Simulation summary

According to r2SCAN, the (100) Mn₂Be surface in I4/mcm has a surface energy of 2.39 J/m². According to r2SCAN+rVV10, Zn₃SnO in Pm3̄m has a net moment of 0.00 μB per atom. According to HSE06, Y4N2Se2S in C2/m has a calculated band gap of 2.38 eV. At the r2SCAN level, InThMo₂N₅ in Pm shows a calculated band gap of 0.00 eV. At the r2SCAN+rVV10 level, Nb₃As₄ in I4̄3d shows a volume of 17.3 Å³ per atom. According to r2SCAN+rVV10, InCr₂BS₆ in P2₁/m has an energy of formation of -0.73 eV per atom. At the r2SCAN level, Ni3BeSi4 in R-3m shows a net moment of 0.00 μB per atom. At the r2SCAN level, FePd₃Ga₄ in R3 shows a volume of 14.5 Å³ per atom. According to r2SCAN+rVV10, Au₄S in P4̄3m has an energy of formation of 0.04 eV per atom. At the r2SCAN level, epsilon-Fe₃Ge shows a volume of 12.3 Å³ per atom. Experimentally, it has a volume of 12.21 Å³/atom (diffraction). At the r2SCAN level, CeTiGe₂ in P2₁/c shows a density of 6.75 g/cm³, an energy above competing phases of 28 meV/atom, a cohesive energy of 4.87 eV/atom and a states at Fermi level of 0.71 per eV per atom. According to r2SCAN+rVV10, LaBiO₂ in P1̄ has a density of 7.43 g/cm³, an energy above competing phases of 136 meV/atom and a cohesive energy of 5.62 eV/atom. According to r2SCAN, Cu₂RhO₂F in P3̄m1 has a net moment of 0.00 μB per atom. At the r2SCAN+rVV10 level, zinc-blende scandium monophosphide shows an energy of formation of -1.13 eV per atom. Experiment gives ScP (Fm-3m) a formation enthalpy of -343 kJ/mol, or -1.78 eV/atom (298 K, Knudsen effusion at 1767-2209 K). According to r2SCAN, barium dicarbide (BaC₂) in Cmmm has a calculated band gap of 1.07 eV. According to r2SCAN, millerite (NiS) in R3m has a density of 5.43 g/cm³, an energy above competing phases of 32 meV/atom, a cohesive energy of 4.26 eV/atom and a states at Fermi level of 0.38 per eV per atom. As measured, it has a density of 5.5 g/cm³ (millerite, given as specific gravity) and a cohesive energy of 4.12 eV per atom (millerite). According to r2SCAN, Ti2NiB3 in Cmcm has a net moment of 0.00 μB per atom. According to r2SCAN, K8Os3Nb5O24 in I4/mmm has a volume of 12.4 Å³ per atom. According to r2SCAN, Fe₄Al₅ in P4/m has a largest atomic moment of 2.18 μB, a magnetisation of 0.00 T, a size of the spin polarisation at Fermi level of 0.00 % and a lead of parallel spins over the best other order of -75 meV per magnetic atom. According to r2SCAN, TcMn₂C in Cmcm has an energy of formation of 0.02 eV per atom. At the r2SCAN+rVV10 level, Bi₃SbTe₄Se₂ in R3̄m shows a calculated least direct gap of 0.40 eV. According to r2SCAN, Zn2Al2O5 in C2/m has a density of 5.16 g/cm³, an energy above competing phases of 104 meV/atom and a cohesive energy of 5.22 eV/atom. At the r2SCAN+rVV10 level, the (311) surface of CuV2S4 in Fd-3m shows a surface energy of 0.77 J/m². According to r2SCAN+DMFT at 600 K with a fixed double counting, paramagnetic, LaFeZn₂Ga₄ in P4̄m2 (double counting: fixed, bands: r2scan, kelvin: 600) has a paramagnet's gap by DMFT of 0.0 eV, a paramagnet's largest lasting local moment along one axis by DMFT of 1.89 μB and a largest instantaneous local moment along one axis by DMFT of 2.24 μB.